Calculated properties

HISS gives orthorhombic molybdenum triselenide (MoSe₃) [Imma, No. 74] a lowest ω_opt(Γ) (< 0 if imaginary) of -49.13 cm⁻¹.
OFR2 gives hexagonal Hg₂MgSe₃ [P6₃mc, No. 186] (fixed MgCd₂Se₃ cell) (remark: doubtful: the gap is so narrow that the bands may be crossed or inverted) a theoretical lowest direct band-gap energy E_dir of 0.058 eV.
rMS-RPBEl gives monoclinic MgSr₂BaTe₄ [P2/m, No. 10] a mean atomic volume of 37.8 Å³ per atom.
r²SCAN+D3(BJ) predicts that cubic In₂MgSr [Fm3̄m, No. 225] has a theoretical VBM–CBM gap of 0.00 eV.
r²SCAN+D3(BJ)-ATM gives TaNS [C2/m] an electron effective mass of 1.25 m₀.
TASK predicts that monoclinic strontium aluminate (SrAl₂O₄) [P2₁/m, No. 11] has a theoretical lowest direct band-gap energy E_dir of 7.035 eV. When SrAl2O4 (P21) is measured, the band gap is 6.5 eV.
mBEEF gives Pt3Au2 [P-3m1] (+2% biaxial strain in the (11-20) plane) a mean atomic volume of 15.9 Å³ per atom.
PBEsol+DMFT gives L12 titanium trialuminide [Pm3̄m, No. 221] a long-time d-shell moment in the paramagnet (maximum over sites) of 0.174 μ_B, a maximum instantaneous local moment of a d shell of 1.657 μ_B and a quasiparticle mass enhancement of 1.132.
r2SCAN meta-GGA gives wurtzite beryllium oxide [P6₃mc, No. 186] (biaxial ε_∥ = +1%, (101̄0) plane) an ε(0) of 7.1. In the lab, unstrained BeO (P63mc) shows a static permittivity of 6.7 (at 1 GHz).
DFT (PBEsol) gives tetragonal Mo₃TiTa₂ [P4/mmm, No. 123] an enthalpy of formation of -0.13 eV atom⁻¹.
HSE03 predicts that C54 TiGe2 [Fddd] (-1% biaxial strain in the (001) plane) has a mean atomic volume of 15.5 Å³ per atom. Experiment gives unstrained TiGe2 (Fddd) a volume of 15.97 Å³/atom (diffraction).
GFN1-xTB (tight binding) gives tetragonal platinum(II) sulfide (PtS) [P4₂/m, No. 84] (biaxial ε_∥ = -0.75%, (001) plane) (remark: without LO-TO splitting) a maximum zone-center phonon frequency (no LO-TO splitting) of 375 cm⁻¹.
evGW@r²SCAN predicts that tetragonal GaIn₂P₃ [I4̄m2, No. 119] has a theoretical lowest direct band-gap energy E_dir of 1.779 eV.
DFT (PBEsol) predicts that trigonal Cd₃BeMg₂Te₆ [P3m1, No. 156] has a lowest ω_opt(Γ) (< 0 if imaginary) of 19.52 cm⁻¹.
HSE06 hybrid DFT gives monoclinic indium oxide (In₂O₃) [C2/m, No. 12] (-1.5% axial strain in the [100] direction) a theoretical VBM–CBM gap of 2.16 eV. In experiments on unstrained In2O3 (cubic bixbyite, Ia-3), the optical gap is 3.75 eV.
SOGGA gives cubic LaC [I4̄3m, No. 217] an enthalpy of formation of 0.78 eV atom⁻¹.
DFT (PBEsol) gives monoclinic Al₂CuSe₃Cl [Cm, No. 8] a theoretical lowest direct band-gap energy E_dir of 1.233 eV.
PBE0 gives monoclinic Y₂InScN₄ [Cm, No. 8] a theoretical lowest direct band-gap energy E_dir of 3.022 eV.
HISS predicts that Ca2RhNiZn [Imm2] has an electronic density of states near the Fermi level (within about 0.2 eV) of 0.300 states/eV per atom, an arithmetic mean of the Voigt and Reuss shear moduli of 31.93 GPa, an isotropic Young's modulus in the Voigt–Reuss–Hill (VRH) scheme of 82.75 GPa, a Hill-averaged Poisson ratio of 0.296, a v_L (polycrystal) of 4.619 km/s and an aggregate shear-wave velocity V_S of 2.487 km/s.
PET-OMat-S+D3(BJ) (machine-learned potential) gives TiTeHI [R3m] a stiffness matrix element C44 of 14.41 GPa and a Hill-averaged Poisson ratio of 0.238.
HSE03 gives ScAgCd2 [Fm-3m] (on the lattice of ScAgZn2) a lowest ω_opt(Γ) (< 0 if imaginary) of 152.2 cm⁻¹.
DFT (PBEsol) gives rhombohedral copper indium sulfide (CuInS₂) [R3m, No. 160] a B_0 of 71 GPa. Experimentally, CuInS2 (I-42d) has a bulk modulus of 75 GPa.
AK13 predicts that monoclinic BiHgSbF₈ [Cm, No. 8] has an electron effective mass of 1.84 m₀.
PET-OMat-S (machine-learned potential) gives MgCu2SiSe4 [Pmn21] (+2.25% shear strain between [010] and [100]) a strain energy of 0.770 meV atom⁻¹ and a τ of 0.481 GPa.
DFT-LDA gives rutile VO2 [P42/mnm] (+2% uniaxial strain along [110]) an electronic density of states near the Fermi level (within about 0.2 eV) of 0.654 states/eV per atom, a near-E_F spin polarization of 55.43 % and a max. atomic spin moment m_s of 0.748 μ_B.
HSE06 hybrid DFT predicts that orthorhombic Ga₂AlNAs₂ [Imm2, No. 44] (+1.5% axial strain in the [100] direction) has a theoretical VBM–CBM gap of 0.48 eV.
PET-OMat-S (machine-learned potential) gives tetragonal Nb₂W₅Ta [I4/mmm, No. 139] a stiffness matrix element C44 of 73.58 GPa, a Hill-averaged Poisson ratio of 0.349, a v_L (polycrystal) of 4.762 km/s, an aggregate shear-wave velocity V_S of 2.293 km/s and a Debye temperature from elastic wave velocities of 299.4 K.
DFT (PBEsol) gives tetragonal Ru₃Hf₂Zr [P4/mmm, No. 123] a theoretical VBM–CBM gap of 0.00 eV.
DFT (PBEsol) predicts that rhombohedral PbTlTeCl [R3m, No. 160] has a lowest ω_opt(Γ) (< 0 if imaginary) of 41.52 cm⁻¹.
DFT (PBEsol) predicts that rhombohedral Mo₂Si₃C₅ [R3m, No. 160] ([0001] axis strained by -1.5%, remaining dimensions unchanged) has a lowest ω_opt(Γ) (< 0 if imaginary) of 69.26 cm⁻¹.
DFT (PBEsol) gives monoclinic Ga₂InAgLa [C2, No. 5] an electronic density of states near the Fermi level (within about 0.4 eV) of 0.317 states/eV per atom and an ω_max(Γ) of the simulation cell of 231.7 cm⁻¹.
HISS predicts that wurtzite zinc sulfide (under +2.25% shear between [11̄00] and [0001]) has a lowest ω_opt(Γ) (< 0 if imaginary) of 75.89 cm⁻¹.